Simulation summary

* (Mg, Ge)-codoped AlN in the rocksalt structure (8.33% and 8.33% of cation sites, respectively), unstressed, disorder represented by a single Al<sub>40</sub>Mg<sub>4</sub>Ge<sub>4</sub>N<sub>48</sub> quasirandom cell: r2SCAN+rVV10 (remark: not checked against measurements) lattice constant a 4.066 Å
* non-centrosymmetric orthorhombic Pca21 HfO<sub>2</sub> with S on 1.56% of the anion positions, no applied stress or strain, modeled with a Hf<sub>32</sub>O<sub>63</sub>S cell: PBEsol (remark: not checked against measurements) lattice constant a 5.245 Å, lattice constant b 5.036 Å, lattice constant c 5.048 Å
* (001) TiO<sub>2</sub>/SiO<sub>2</sub> SL (anatase), 2/1 periodicity in cation planes, stress-free C2/c structure, ideal anatase frame with a ≤ b: LDA (remark: not checked against measurements) lattice constant a 3.574 Å, lattice constant b 3.574 Å, lattice constant c 9.498 Å, volume per formula unit 30.27 Å³, largest deviation of a cell angle from 90° 2.4 degrees
* Zr (P6<sub>3</sub>/mmc, No. 194): PBEsol lattice constant a 3.187 Å, lattice constant c 5.115 Å
* (Mg, Ti)-codoped Al<sub>0.75</sub>Sc<sub>0.25</sub>N in the rocksalt structure (8.33% and 8.33% of cation sites, respectively), unstressed, disorder represented by a single Al<sub>28</sub>Sc<sub>12</sub>Ti<sub>4</sub>Mg<sub>4</sub>N<sub>48</sub> quasirandom cell: r2SCAN+rVV10 (remark: not checked against measurements) lattice constant a 4.207 Å
* (Ca, Sn)-codoped AlN in the rocksalt structure (4.17% and 4.17% of cation sites, respectively), unstressed, disorder represented by a single Al<sub>44</sub>Ca<sub>2</sub>Sn<sub>2</sub>N<sub>48</sub> quasirandom cell: r2SCAN (remark: not checked against measurements) lattice constant a 4.108 Å
* co-substituted layered hexagonal Al<sub>0.67</sub>Sc<sub>0.33</sub>N (no buckling allowed) with Zn at a cation fraction of 8.33% and O at an anion fraction of 8.33%, unstressed, disorder represented by a single Al<sub>28</sub>Sc<sub>16</sub>Zn<sub>4</sub>N<sub>44</sub>O<sub>4</sub> quasirandom cell: r2SCAN+rVV10 (remark: not checked against measurements) lattice constant a 3.427 Å, lattice constant c 4.339 Å
* zinc blende GaN co-doped with 12.5% Li and 25% Ti on the cation sites, unstressed, disorder represented by a single Ga<sub>30</sub>Ti<sub>12</sub>Li<sub>6</sub>N<sub>48</sub> quasirandom cell: LDA (remark: not checked against measurements) lattice constant a 4.483 Å
* Mo5Si3 (I4/mcm), W5Si3-type structure: RPBE lattice constant a 9.722 Å, lattice constant c 4.941 Å; vs measured: a = 9.648, c = 4.908 Å (powder XRD)
* NiGe (Pnma, No. 62), MnP prototype, lattice parameters ordered b < a < c: RPBE lattice constant a 5.435 Å, lattice constant b 3.527 Å, lattice constant c 5.887 Å; vs measured: a = 5.4, b = 3.45, c = 5.85 Å (powder, X-ray diffraction, on the paper's own axes)
* zinc blende AlN with Ga on 12.5% of the cation sites and Lu on 12.5% of the cation sites, stress-free, one quasi-random Al36Ga6Lu6N48 cell: r2SCAN+rVV10 (remark: not checked against measurements) lattice constant a 4.471 Å
* zinc blende AlN with Mg on 6.25% of the cation sites and Mo on 2.08% of the cation sites, stress-free, one quasi-random Al44Mg3MoN48 cell: LDA (remark: not checked against measurements) lattice constant a 4.369 Å
* perovskite CaTiO<sub>3</sub> with 4 Ca replaced by Sr and 4 Ti by Hf in a supercell of 8 formula units, one special quasirandom structure, stress-free, space group P1, pseudo-cubic axes ordered a ≤ b ≤ c: LDA (remark: not checked against measurements) lattice constant a 3.892 Å, lattice constant b 3.910 Å, lattice constant c 3.941 Å, volume per formula unit 59.96 Å³
* wurtzite-structure ZnO with 8.33% of its cation sites occupied by Cd, (0001) growth plane, +1% biaxial strain, disorder represented by a single quasi-random Zn<sub>44</sub>Cd<sub>4</sub>O<sub>48</sub> supercell: LDA (remark: not checked against measurements) lattice constant a 3.250 Å, lattice constant c 5.133 Å
* rock salt Zn0.67Mg0.33O with uncompensated vacancies on 4.17% of the O sites, unstressed, disorder represented by a single Zn<sub>32</sub>Mg<sub>16</sub>O<sub>46</sub> quasirandom cell: PBEsol (remark: not checked against measurements) lattice constant a 4.242 Å
* perovskite BaZrO<sub>3</sub> with 1 Ba replaced by Cd in a supercell of 8 formula units, stress-free cell, Pm, pseudocubic setting with a ≤ b ≤ c: PBEsol (remark: not checked against measurements) lattice constant a 4.155 Å, lattice constant b 4.166 Å, lattice constant c 4.169 Å, volume per formula unit 72.17 Å³, mean bond angle at the anions that join octahedra 165.4 degrees, largest deviation of a cell angle from 90° 0.3 degrees
* Si/C co-substituted zinc-blende Al<sub>0.67</sub>Sc<sub>0.33</sub>N with cation-site Si and anion-site C fractions of 4.17% and 4.17% respectively, unstressed, disorder represented by a single Al<sub>30</sub>Sc<sub>16</sub>Si<sub>2</sub>C<sub>2</sub>N<sub>46</sub> quasirandom cell: PBEsol (remark: not checked against measurements) lattice constant a 4.532 Å
* layered hexagonal Zn<sub>0.67</sub>Mg<sub>0.33</sub>O, held flat, with La substituted on 12.5% of cation sites and 6.25% of cation sites left vacant for charge compensation, unstressed, disorder represented by a single Zn<sub>23</sub>Mg<sub>16</sub>La<sub>6</sub>O<sub>48</sub> quasirandom cell: LDA (remark: not checked against measurements) lattice constant a 3.464 Å, lattice constant c 4.459 Å
* Be/Ti co-substituted AlN in the layered hexagonal phase, kept flat, with cation-site fractions of 16.7% and 16.7%, respectively, unstressed, disorder represented by a single Al<sub>32</sub>Be<sub>8</sub>Ti<sub>8</sub>N<sub>48</sub> quasirandom cell: r2SCAN (remark: not checked against measurements) lattice constant a 3.263 Å, lattice constant c 4.216 Å
* Mg/Sn co-substituted GaN in the layered hexagonal phase, kept flat, with cation-site fractions of 8.33% and 8.33%, respectively, unstressed, disorder represented by a single Ga<sub>40</sub>Mg<sub>4</sub>Sn<sub>4</sub>N<sub>48</sub> quasirandom cell: PBEsol (remark: not checked against measurements) lattice constant a 3.359 Å, lattice constant c 4.701 Å
* Ca/Ti co-substituted AlN in the layered hexagonal phase, kept flat, with cation-site fractions of 8.33% and 8.33%, respectively, wz (0001) in-plane lattice, ε<sub>∥</sub> = -2%, 1 SQS, Al<sub>40</sub>Ca<sub>4</sub>Ti<sub>4</sub>N<sub>48</sub>: r2SCAN (remark: not checked against measurements) lattice constant a 3.120 Å, lattice constant c 4.620 Å
* Rh<sub>2</sub>Si (Pnma, No. 62), Co<sub>2</sub>Si prototype, lattice parameters ordered b < a < c: RPBE lattice constant a 5.531 Å, lattice constant b 3.975 Å, lattice constant c 7.447 Å; vs measured: a = 5.41, b = 3.93, c = 7.38 Å (X-ray diffraction, on the paper's own axes)
* B3-type Zn<sub>0.67</sub>Mg<sub>0.33</sub>O:Zr with cation-site occupancies of 4.17% Zr and 4.17% compensating vacancies, unstressed, disorder represented by a single Zn<sub>28</sub>Mg<sub>16</sub>Zr<sub>2</sub>O<sub>48</sub> quasirandom cell: r2SCAN+rVV10 (remark: not checked against measurements) lattice constant a 4.543 Å
* polar orthorhombic (Pca21) Hf0.5Zr0.5O2 with Tb on 6.25% of the cation sites and compensating vacancies on 1.56% of the O sites, stress-free, one quasi-random Hf15Zr15Tb2O63 cell: PBEsol (remark: not checked against measurements) lattice constant a 5.258 Å, lattice constant b 5.052 Å, lattice constant c 5.086 Å